DFT results

[PBEsol+DMFT] NbCu₇ (space group Fm3̄m), (001) in-plane biaxial strain of +1.6%, no out-of-plane cell relaxation: largest local d moment surviving at long times in the paramagnet = 1.124 Bohr magnetons, largest instantaneous d-shell moment m_inst = 2.058 Bohr magnetons
[GFN1-xTB (tight binding)] In₄PAs₃ (space group Amm2): average volume per atom = 27.7 Å³/atom
[GGA-PBEsol] V₃Pb (space group Cmcm): average volume per atom = 15.6 Å³/atom; vs measured: V3Pb (Pm-3n): volume = 15.04 Å³/atom (diffraction)
[evGW@r2SCAN] Na₂CO₃ (space group P6₃/mmc), under biaxial strain of -0.5% in the (0001) plane: computed bandgap energy = 7.23 eV
[r²SCAN] HfZr3Sn2As2 (space group P3m1): theoretical density = 7.828 g/cc, mean distance to the closest neighbouring atom = 2.749 Å, length of lattice vector a = 3.838 Å, c-axis lattice parameter = 13.96 Å, mean bond length between the Sn site and its 6 nearest neighbours = 2.977 Å
[r²SCAN] MgVRh₂ (space group Fm3̄m): bulk elastic modulus = 184 GPa
[rVV10] C₆H₂I₄ (space group P2₁/c) (remark: without LO-TO splitting): highest phonon wavenumber at q = 0 (without LO–TO splitting) = 3090 cm⁻¹
[rVV10] C₉H₃I₂NO₂S (space group C2/c): average volume per atom = 14.7 Å³/atom
[HISS] PuAl₂ (space group P6/mmm) (remark: not the ground state): mean density of states in a window of roughly ±0.2 eV centred on EF = 0.416 states/eV per atom, spin polarization near the Fermi level = -3.16 %, max. atomic spin moment ms = 4.860 Bohr magnetons
[GW (G₀W₀@PBE)] ZrTeFI (space group Pm): computed bandgap energy = 1.61 eV
[HISS] V₃In (space group P4/mmm): lowest zone-center optical phonon frequency (negative if imaginary) = 126.7 cm⁻¹
[r²SCAN] ZrNiSi3 (space group Cmmm): average volume per atom = 14.9 Å³/atom
[GGA-PBEsol] WV₂S₂Se₄ (space group P3m1), sheared by +4.5% between the [112̄0] and [11̄00] axes: mean density of states in a window of roughly ±0.2 eV centred on EF = 0.335 states/eV per atom, spin polarization near the Fermi level = -5.80 %, max. atomic spin moment ms = 0.746 Bohr magnetons
[r²SCAN] LuAgCuAl (space group F-43m): bulk elastic modulus = 105 GPa
[SOGGA] Fe₆SiN₂ (space group P3̄1m), pressure: 15 GPa: average volume per atom = 9.7 Å³/atom
[GGA-PBEsol] ZrMoSi₂C₄ (space group P3m1), ordering with P3m1 symmetry, 30% of pairs unlike (remark: doubtful: the average over energy may be far from the value at the Fermi level itself, and can even change the other way): mean density of states in a window of roughly ±0.4 eV centred on EF = 0.356 states/eV per atom
[GGA-PBEsol] In2BiSe (space group R-3m) (remark: doubtful): mean density of states in a window of roughly ±0.2 eV centred on EF = 0.405 states/eV per atom
[r²SCAN] V5Pt3 (space group P-4m2): theoretical density = 12.45 g/cc, mean distance to the closest neighbouring atom = 2.459 Å, length of lattice vector a = 4.743 Å, c-axis lattice parameter = 4.979 Å, mean distance between the V site and its first-shell neighbors = 2.457 Å
[GGA-PBEsol] Pb₂Mg₂SSe₃ (space group P4mm), (110) in-plane biaxial strain of +3%, no out-of-plane cell relaxation: effective mass of electrons = 0.52 mₑ
[PET-OMAD-S (machine-learned potential)] Ti₃Pd₅ (space group P4/mmm): average volume per atom = 15.0 Å³/atom
[DD-RSH-CAM] PdF2-type NiF2 (space group Pa-3), spins up-up-down-down: computed bandgap energy = 8.75 eV; vs measured: NiF2 (P42/mnm): band gap = 9.0 eV
[CAM-B3LYP] Cd₂Sn₂PSb₃ (space group C2), under biaxial strain of +1.2% in the (001) plane (remark: doubtful: the run may have ended in a false, metastable or unconverged electronic or spin state): computed bandgap energy = 0.16 eV
[MACE-MPA-0 (machine-learned potential)] ZrCrIr₆ (space group P4/mmm): lowest zone-center optical phonon frequency (negative if imaginary) = 103.9 cm⁻¹
[LDA] Be₄OsGe (space group F4̄3m): mean density of states in a window of roughly ±0.2 eV centred on EF = 0.177 states/eV per atom
[r²SCAN] HfV₂TiN₂ (space group Pm) (remark: doubtful: the cell's symmetry or starting geometry may have kept it from a lower structure): mean density of states in a window of roughly ±0.2 eV centred on EF = 0.674 states/eV per atom
[MACE-MPA-0 (machine-learned potential)] CaMgZn₂Se₄ (space group P1): bulk elastic modulus = 31 GPa
[r2SCAN+rVV10] ScInN2 (space group P3m1): harmonic average of the effective mass of holes over crystal directions = 0.562 mₑ
[BLYP] Ba2CdS3 (space group Pnma): formation energy from the elements = -1.91 eV atom⁻¹
[r2SCAN+D3(BJ)] C₃₈H₄₀Cl₆N₆O₂S₂ (space group P1̄) (remark: doubtful: the cell isn't fully relaxed): lowest zone-center optical phonon frequency (negative if imaginary) = 31.25 cm⁻¹
[PET-MAD-S 1.6+D3(BJ) (machine-learned potential)] GeF4 (space group C2/c): average volume per atom = 13.8 Å³/atom; vs measured: GeF4 (I-43m): volume = 16.50 Å³/atom (diffraction)
[r2SCAN+rVV10] NbSnS₂Se₂ (space group C2/m) (remark: doubtful: it includes the strain energy of another functional's geometry): formation energy from the elements = -0.75 eV atom⁻¹
[WC] Bi2O3 (space group P-421c) (remark: doubtful): harmonic average of the effective mass of holes over crystal directions = 2.014 mₑ